## Ni2Ag3 (I4/mmm)
SevenNet-l3i5 (machine-learned potential) results
remark: without LO-TO splitting
highest-frequency Γ mode without LO–TO splitting: 217 1/cm

## V5RhIn2 (P-4m2), +1.5% shear strain between [100] and [001]
r2SCAN-L results
DOS within ~0.2 eV of EF: 0.723 states/eV per atom

## Co2Fe5Pd (Imm2)
DFT (PBEsol) results
DOS within ~0.2 eV of EF: 1.323 states/eV per atom
spin polarization near the Fermi level: -52.43 %
largest on-site spin moment: 2.760 μB

## ordered Mg0.25Zn0.5Hg0.25Te (I-4)
hybrid DFT (HSE06) results
lattice parameter along the a axis: 6.343 Å
cell parameter along the c axis: 12.57 Å
crystallographic density Dx: 5.688 g cm⁻³
⟨dNN⟩: 2.703 Å

## C11H17NO3 (P1), uniaxial [001] strain of +1.5%
rVV10 results
calculated VBM–CBM gap: 4.24 eV

## C1 Ge1 Si1 (Ima2)
DFT-LDA results
DOS within ~0.2 eV of EF: 0.396 states/eV per atom

## B5 Ga1 P6 (P3m1)
DFT (r2SCAN) results
average volume per atom: 12.9 A^3/atom

## SrCa3Cu4 (P3m1)
DFT (PBEsol) results
average volume per atom: 26.6 A^3/atom

## ordered NaSn1.5Ge0.5Te3 (C2/m)
DFT (PBEsol) results
DOS within ~0.4 eV of EF: 0.382 states/eV per atom

## tin monoxide (SnO) (Pca21)
rev-vdW-DF2 results
absorption edge at α = 10 μm⁻¹: 2.651 eV
R at 589 nm: 26.64 %
real refractive index (589 nm): 3.133
extinction coefficient κ (λ = 589 nm): 0.013
real refractive index (193 nm): 1.675
extinction coefficient κ (λ = 193 nm): 1.249
expt.: SnO (P4/nmm): refractive index 2.78 (at 589 nm)

## Al4 Ir1 Ni2 Pt1 (I4mm), uniaxial [110] strain of +3%
hybrid DFT (HSE06) results
calculated VBM–CBM gap: 0.00 eV

## Mn3TeO8 (P2)
DFT (PBEsol) results
formation energy: -1.54 eV per atom

## Sc3GeN2 (P63/mmc)
PET-MAD-S 1.6 (machine-learned potential) results
K0: 146 GPa

## TiZnCd2 (P4/mmm), on the lattice of TiZnIn2
TM results
magnetic moment per atom: 0.01 μB/atom

## Ag1 Au2 Ba4 Bi1 (R3m), R3m site ordering, fraction of unlike pairs = 50%
DFT (r2SCAN) results
DOS within ~0.4 eV of EF: 0.577 states/eV per atom
E − E(R-3m ordering): 0.863 meV/atom

## CH4N2Se (P21212), under 1 GPa
rVV10 results
average electron effective mass: 1.19 m₀

## Al4 Mo1 Pt2 (R-3m)
DFT (r2SCAN) results
average volume per atom: 15.6 A^3/atom

## Pt4 W1 (I4/m), (110) biaxial strain, ε = +1.2%
DFT-LDA results
DOS within ~0.2 eV of EF: 0.870 states/eV per atom

## Ag2 Ge1 S2 Se2 Sr1 (P1), P1 site ordering, fraction of unlike pairs = 56%
hybrid DFT (HSE06) results
calculated VBM–CBM gap: 1.16 eV

## C4H8N2OS (P21/c), under 4 GPa
PET-OMAD-S+D3(BJ) (machine-learned potential) results
average volume per atom: 7.4 A^3/atom
expt.: C4H8N2OS (P21/c) at ambient pressure: volume 10.29 Å³/atom (298 K, diffraction)

## Cr1 F6 Ni1 (R-3)
vdW-DF-cx results
largest on-site spin moment: 1.905 μB

## Pb2SbTaO6 (R-3), at 6 GPa
PET-OMAD-S (machine-learned potential) results
average volume per atom: 13.8 A^3/atom

## calcium molybdate (CaMoO4) (I41/a), under 16 GPa
PET-MAD-S 1.6 (machine-learned potential) results
modulus of rigidity (Hill average): 27.86 GPa
Hill-averaged Young's modulus: 78.81 GPa
elastic stiffness constant C11: 246.1 GPa
elastic stiffness constant C12: 145.1 GPa
elastic stiffness constant C13: 99.40 GPa
elastic stiffness constant C33: 213.6 GPa
expt.: CaMoO4 (I41/a) at ambient pressure: Young's modulus 103 GPa, C12 66.4 GPa (single crystal), C13 44.6 GPa (single crystal), C33 126.5 GPa (single crystal); CaMoO4 (powellite, I41/a) at ambient pressure: shear modulus 39.9 GPa (single crystal, 298 K, isotropic average); CaMoO4 (tetragonal, I41/a) at ambient pressure: C11 144.7 GPa (single crystal, 298 K)

## Ge1 Lu1 Zn1 (P63/mmc)
OFR2 results
remark: doubtful: it relaxed to a cell whose proportions differ from the given one's by over 8%
DOS within ~0.2 eV of EF: 0.443 states/eV per atom

## Co4 Mo3 Sn2 (P-3m1)
PET-OMat-S (machine-learned potential) results
average volume per atom: 14.5 A^3/atom

## As3 Cs1 Mg1 Zn3 (Pmm2), at the lattice parameters of CsCdZn3As3
hybrid DFT (HSE06) results
calculated VBM–CBM gap: 0.95 eV

## Ga4 S7 Sn1 (Pc)
hybrid DFT (HSE06) results
calculated VBM–CBM gap: 3.29 eV
expt.: band gap 3.1 eV (monoclinic)

## ordered Zn0.5Cd0.5S0.5Te0.25Se0.25 (P4/mmm)
HSE12s+SOC results
calculated VBM–CBM gap: 0.00 eV

## Na4AlGa3O8 (P1), on the lattice of Cu4AlGa3O8
HSE12 results
calculated VBM–CBM gap: 5.92 eV

## Bi2 Ga7 (P-31m)
DFT (PBEsol) results
average volume per atom: 21.5 A^3/atom

## C10H8Br2F2Sb2Ni (P-1), at the lattice parameters of C10H8Br2F2Sb2Pt
rVV10 results
magnetic moment per atom: 0.05 μB/atom

## Lu3S4 (C2/m)
PET-OMat-S (machine-learned potential) results
K0: 60 GPa